Computed values

| Crystal | Space group | Case | Functional | Remark | Result | observed |
|---|---|---|---|---|---|---|
| Si3Se2S4 | Fdd2 | - | HSE | - | theoretical least direct gap 3.53 eV; theoretical band gap with spin-orbit coupling 3.53 eV | - |
| Ta2OsIrSnSb | No. 160 | - | r2SCAN+rVV10 | - | volume 19.6 Å³/atom | - |
| CuTa2HS4 | No. 51 | - | HSE06+D3 | - | theoretical least direct gap 1.75 eV; density 7.95 g/cm³ | - |
| Sr3Ir | Cmcm | - | optB86b-vdW | - | density 5.42 g/cm³; energy above competing phases 2 meV/atom; states at Fermi level 0.62 per eV per atom | - |
| Cs2PbMgTe4 (012) | No. 70 | - | r2SCAN+rVV10 | - | surface energy 0.18 J/m2 | - |
| AuIn3Te5 | No. 146 | - | HSE | - | theoretical band gap 1.25 eV | - |
| zinc tantalate | No. 136 | - | r2SCANh | - | theoretical band gap 4.31 eV | ZnTa2O6 (Pbcn): band gap 4.36 eV |
| TaNb2Ga | No. 131 | - | r²SCAN | - | magnetic moment 0.00 μB/atom | - |
| Hf8C4N3 | No. 12 | - | r2SCAN, for the best-conducting or the mean polarisation | above a zero of ε1 at 1.69 eV that is too damped to count | energy of the lowest plasmon for the best-conducting or the mean polarisation 21.24 eV | - |
| SnSbP | Pbam | - | r2SCAN+rVV10 | - | formation energy -0.02 eV/atom | - |
| Cu4TiSe4 | No. 160 | - | HSE | - | theoretical band gap 0.84 eV | Cu4TiSe4 (cubic, sulvanite-related 2x2x2 superstructure, F-43c): band gap 1.15 eV (film, spectroscopic ellipsometry) |
| LaY3O6 | No. 206 | - | r²SCAN | - | shear modulus 59 GPa; Young's modulus 156 GPa | - |
| Y4C7 | No. 14 | - | r²SCAN | - | density 4.59 g/cm³; energy above competing phases -40 meV/atom; cohesive energy 6.79 eV/atom | - |
| TaBeSi | No. 194 | - | r²SCAN | - | density 9.51 g/cm³; energy above competing phases 167 meV/atom; cohesive energy 5.77 eV/atom; states at Fermi level 0.30 per eV per atom | - |
| GaAl2P3 | Cc | - | r²SCAN | - | electron-phonon coupling λ with 0.05 holes per atom in r2SCAN 0.27; logarithmic mean energy of the phonons that couple with 0.05 holes per atom in r2SCAN 24.6 meV; superconducting temperature by anisotropic theory with 0.05 holes per atom in r2SCAN 0.0 K; superconducting temperature with 0.05 holes per atom in r2SCAN 0.0 K | - |
| NiPd2O3 | No. 66 | temperature: 300 | Boltzmann equation in PET-MAD, on a structure that the potential relaxed and DFT didn't | - | mean lattice thermal conductivity at 300 K by the Boltzmann equation in a learned potential 57.31 W/(m K); lattice thermal conductivity in its best direction at 300 K by the Boltzmann equation in a learned potential 63.31 W/(m K); lattice thermal conductivity in its worst direction at 300 K by the Boltzmann equation in a learned potential 48.92 W/(m K); ratio of the best direction's lattice thermal conductivity to the worst's at 300 K by the Boltzmann equation in a learned potential 1.29; mean lattice thermal conductivity with one isotope of each element at 300 K by the Boltzmann equation in a learned potential 64.59 W/(m K); mean width of the phonons, as a share of their frequency, at 300 K by the Boltzmann equation in a learned potential 0.33 % | - |